Simulation summary

* CsAuCdSe2 [C2/m], neutral Cd-on-Au antisite, 30-atom cell: r2SCAN average outward relaxation of the first-neighbor shell around the defect 0.061 Å, maximum host-atom displacement 0.229 Å
* ScNbO4 (010) surface [C2/c, No. 15], 5.2 Å film: HISS (remark: doubtful: the cells may differ in a second way, such as a distortion that only some of them made, so their differences needn't come from the stated change) calculated direct gap E_g,dir 6.001 eV; vs measured: bulk ScNbO4 (monoclinic wolframite-type, P2/c): band gap = 4.8 eV (powder, UV-vis diffuse reflectance)
* BaSrPt [F-43m], Co substituting for Pt, 1 in 8: PBEsol ΔE_sub 3.06 eV
* Sr6N2BiSb [Fm-3m, No. 225]: r2SCAN effective mass of electrons 0.22 m0
* TaIrSi [Pnma, No. 62], neutral V_{Ta} center, 24-atom cell: r2SCAN (remark: doubtful: the result may have an error that comes from the set-up or the analysis) average outward relaxation of the first-neighbor shell around the defect -0.017 Å
* TaNb6Mo2 (100) surface [C2/m, No. 12], 9.7 Å film: WC electron work function 3.46 eV
* HfRh2Co [P4/mmm, No. 123], neutral Rh_{Hf} center, 32-atom cell, from the pure elements: r2SCAN+rVV10 (remark: doubtful: it includes the strain energy of another functional's geometry) ΔE_f 3.41 eV
* FrInO2 [I-42d, No. 122]: HSE06 calculated direct gap E_g,dir 3.139 eV
* Nb6CuAsP [P-6, No. 174]: r2SCAN (remark: doubtful: the cell and its end members may not have kept one structure) excess enthalpy over a mechanical mixture of P-62m Nb6CuP2 and P-62m Nb6CuAs2 -24.45 meV/atom
* AgNCO [R-3], Fe substituting for Ag, 1 in 6: SCAN+rVV10 net magnetic moment of the simulation cell (spin only) 3 Bohr magnetons, max. atomic spin moment m_s 2.913 Bohr magnetons
* Au3GaSn (010) surface [P21/m, No. 11], 4.2 Å film: PBEsol electron work function 4.47 eV
* NaRa2O6At [Fm-3m, No. 225], neutral Cu_{i} center, 30-atom cell, from the pure elements: r2SCAN+D3(BJ)-ATM ΔE_f 2.89 eV
* Ti2VSi3 (010) surface [Amm2, No. 38], 3.7 Å film: HISS electron work function 4.40 eV
* GaAl2PAs2 (100) surface [Immm, No. 71], 3.6 Å film: vdW-DF-cx (remark: doubtful: it includes the strain energy of another functional's geometry) surface energy 0.69 J/m²
* LaRuIrB2 (100) surface [I-4m2, No. 119], 5.9 Å film: r2SCAN (remark: doubtful) N(E) within ~0.2 eV of E_F 0.558 states/eV per atom
* CoSi [P21/c, No. 14]: r2SCAN length of lattice vector a 4.317 Å, b-axis length 4.336 Å, unit-cell edge length c 5.139 Å